compound; space group; case; functional; result; experimental value
Ti3NbMoGa3; P4mm; -; GGA-PBEsol; mean atomic volume 16 Å³ per atom; -
ordered LiMg0.5Cd0.5N; R3m; -; BEEF-vdW; mean atomic volume 12 Å³ per atom; -
Rb2NaIrO6; Fm-3m; -; r²SCAN; ΔHf -1.1 eV per atom; -
MgSiPAs; Cc; -; GGA-PBEsol; ΔHf -0.4 eV per atom; -
B20 RuGe; P213; -1% uniaxial strain along [110]; r²SCAN; mean atomic volume 14 Å³ per atom; -
inverse Heusler Fe2NiGa; -; -; HSE06; "electronic density of states near the Fermi level (within about 0.2 eV) 0.545 states/eV per atom; degree of spin polarisation around EF -53.06 %; maximum atom-resolved spin moment 3.143 μB"; -
ordered Ge0.5Si0.5O2; Cmmm; (001) in-plane biaxial strain of -2%; r²SCAN; "cell parameter a 5.927 angstrom; lattice parameter b 5.990 angstrom; unit-cell edge length c 2.809 angstrom; density 5.485 g cm⁻³; mean nearest-neighbour distance 1.784 angstrom; smallest first-neighbour distance of germanium 1.855 angstrom"; -
ordered Cd0.25Zn0.75O; Pmm2; -; r2SCAN+D3(BJ); calculated lowest direct bandgap 0.680 eV; Cd0.25Zn0.75O (alloy, P63mc): band gap 2.46 eV (film, near-band-edge luminescence)
Y3Au2Ge; P4/mmm; -; GGA-PBEsol; mean atomic volume 22 Å³ per atom; -
TlTeS; P1; ε_biax = +2.25% in the (001) plane, all other strains zero; r2SCAN+SOC; calculated lowest direct bandgap 1.144 eV; -
CoMn; R-3m; -; r²SCAN; calculated bandgap energy 0.0 eV; -
LaIrAl3; I4mm; -; GGA-PBEsol; "elastic stiffness c33 167.8 GPa; elastic stiffness c44 35.88 GPa; Poisson's ratio (Voigt–Reuss–Hill average) 0.333; longitudinal acoustic velocity (polycrystalline average) 4.623 km/s; transverse elastic wave velocity in the polycrystal 2.311 km/s; Debye characteristic temperature from elastic data 285.3 K"; -
Al2S3; Cc; -; PET-OMat-S+D3(BJ) (machine-learned potential); ΔHf -1.1 eV per atom; Al2S3 (P61): formation enthalpy -724 kJ/mol (single crystal, 298 K)
WMoTaC3; P-6; -; r²SCAN; calculated bandgap energy 0.0 eV; -
TaNb2Te6H3; Cm; -; r2SCAN+D3(BJ)+SOC; ΔHf -0.5 eV per atom; -
NaAg4Cl5; I4/mmm; [001] axis strained uniaxially by +0.75%; HISS+SOC; calculated bandgap energy 3.3 eV; -